ScGa3O6 [R-3] / MACE-MPA-0 (machine-learned potential) / stiffness matrix element C44: 82.30 GPa / polycrystalline Poisson's ratio ν (Hill average): 0.362 / polycrystalline longitudinal sound velocity: 6.705 km/s / shear sound speed (polycrystalline): 3.121 km/s / Debye temperature from elastic constants: 472.6 K
Ag2SrGeS3Se [P1] / HISS / computed electronic band gap: 1.73 eV
ordered PtSe1.5Te0.5 [P3m1] / LDA / computed electronic band gap: 0.00 eV
Ni4N [Pm-3m] / r2SCAN+SOC / DOS within ~0.2 eV of EF: 1.411 states/eV per atom / highest spin moment of any atom: 0.804 μB / maximum absolute local orbital moment: 0.095 μB
MgBeZn2Se4 [P3m1] / r²SCAN / E_form: -0.97 eV/atom
Bi2La3S [Immm] / r²SCAN / density: 7.244 g/cm^3 / ⟨dNN⟩: 3.155 Å / lattice parameter along the a axis: 4.519 Å / b: 6.470 Å / cell parameter along the c axis: 13.59 Å / average distance from the S site to its 6 nearest neighbors: 3.124 Å
ordered Cd0.75Zn0.25Se [R3m], pressurized to 4 GPa / HSE06 (remark: without LO-TO splitting) / ω_max(Γ): 240 cm-1
LaSbO4 [I41/a] / r²SCAN / atomic volume: 14.4 A^3/atom
ordered In0.5Ga0.25Al0.25P0.75Sb0.25 [Cm] / PBEsol / atomic volume: 24.7 A^3/atom
Mg4Hg2S3Se3 [P3m1] / SOGGA / E_form: -0.85 eV/atom
Mg2Hg2Se3Te [R3m], +2% biaxial strain in the (11-20) plane, other dimensions held / HSE06 / computed smallest direct gap: 0.698 eV / strain energy per atom: 7.412 meV per atom / half-trace of the in-plane stress tensor (compression negative): 1.933 GPa
double perovskite HoBa2SbO6 / PBE0-1/3 (remark: not the ground state) / magnetic moment: 0.40 μB/atom
In3AgAs2S2 [P-4m2], pressurized to 3 GPa / optPBE-vdW (remark: without LO-TO splitting) / ω_max(Γ): 284 cm-1
Zr3TiN [Pm-3m] / HSE06 / polycrystalline Poisson's ratio ν (Hill average): 0.252 / polycrystalline longitudinal sound velocity: 6.577 km/s / shear sound speed (polycrystalline): 3.788 km/s / Debye temperature from elastic constants: 477.6 K
CuInSiGeO6 [R3] / HISS / alloy formation enthalpy from the R3 parent compounds CuInGe2O6 and CuInSi2O6: 3.810 meV per atom
Cu2SiTe3 [Cmc21] / r²SCAN / E_form: -0.10 eV/atom
AlSc2F9 [P-3m1] / PBEsol / direction-averaged optical dielectric constant: 2.158 / n∞ (orientational average): 1.469 / optical birefringence (extraordinary minus ordinary): 0.001
Ti2C [P42/mnm] / PBEsol / DOS within ~0.2 eV of EF: 0.672 states/eV per atom / isotropically averaged Drude plasma energy: 3.824 eV / free-carrier plasma energy in the ab plane: 3.619 eV / Drude ħω_p (c-axis component): 4.204 eV / mean ρ0 × λ over crystal directions: 11.22 10⁻¹⁶ Ω m² / basal-plane ρλ: 12.61 10⁻¹⁶ Ω m²
In4SrBa2O9 [R32] / SevenNet-l3i5 (machine-learned potential) / stiffness matrix element C44: 24.14 GPa / ω_max(Γ) of the simulation cell: 601.9 cm-1 / polycrystalline Poisson's ratio ν (Hill average): 0.330 / polycrystalline longitudinal sound velocity: 5.000 km/s / shear sound speed (polycrystalline): 2.517 km/s / Debye temperature from elastic constants: 334.6 K
YSi2TaSe8 [I-4m2] / r2SCAN+D3(BJ) (remark: doubtful) / static εr: 25.1
2H-ZnS / PET-OMat-S (machine-learned potential) / atomic volume: 20.2 A^3/atom; vs observed: volume = 19.81 Å³/atom (diffraction)
MoTiSi4 [C2/m] / rev-vdW-DF2 / DOS within ~0.2 eV of EF: 0.333 states/eV per atom
VCs2I3F [Immm] / PBEsol / atomic volume: 34.9 A^3/atom
spinel Ge2SiN4, biaxially strained by +2% in the (111) plane / GLLB-SC / computed smallest direct gap: 3.152 eV